Calculated properties

When Sc2MnAlC (P4/mmm, tetragonal) is calculated with r2SCAN, the calculated electronic band gap is 0.00 eV.

When C7H6S4 (P21/c) is calculated with HSE06, the calculated electronic band gap is 2.59 eV.

We ran GW (G₀W₀@r2SCAN) on BeTe (F-43m, cubic) and found that its calculated electronic band gap is 3.26 eV. Measurements on BeTe (F-43m) find a band gap of 2.7 eV (zincblende).

When CsKZnSn (P21/m, monoclinic) is calculated with HSE06, the calculated electronic band gap is 0.42 eV.

When CsRbSnS3 (C2/m, monoclinic) is calculated with HSE06, the calculated electronic band gap is 3.48 eV.

When NaAuSiH6 (P1, triclinic) is calculated with HSE06, the calculated electronic band gap is 4.08 eV.

We ran HSE06 on Rb2HfS4 (Pbca) and found that its calculated electronic band gap is 3.07 eV.

When C7H3Li2NO4 (C2/c) is calculated with HSE06, the calculated electronic band gap is 4.75 eV.

We ran GW (G₀W₀@r2SCAN) on BaSbSe2F (P-1, triclinic) and found that its calculated electronic band gap is 2.35 eV.

When NbS2BrCl (P-1, triclinic) is calculated with HSE06, the calculated electronic band gap is 2.43 eV.

We ran r2SCAN+rVV10 on K3TeCl (P21/m, monoclinic) and found that its calculated electronic band gap is 1.83 eV.

We ran HSE06 on K3Pb2US6 (C2/m, monoclinic) and found that its calculated electronic band gap is 2.25 eV.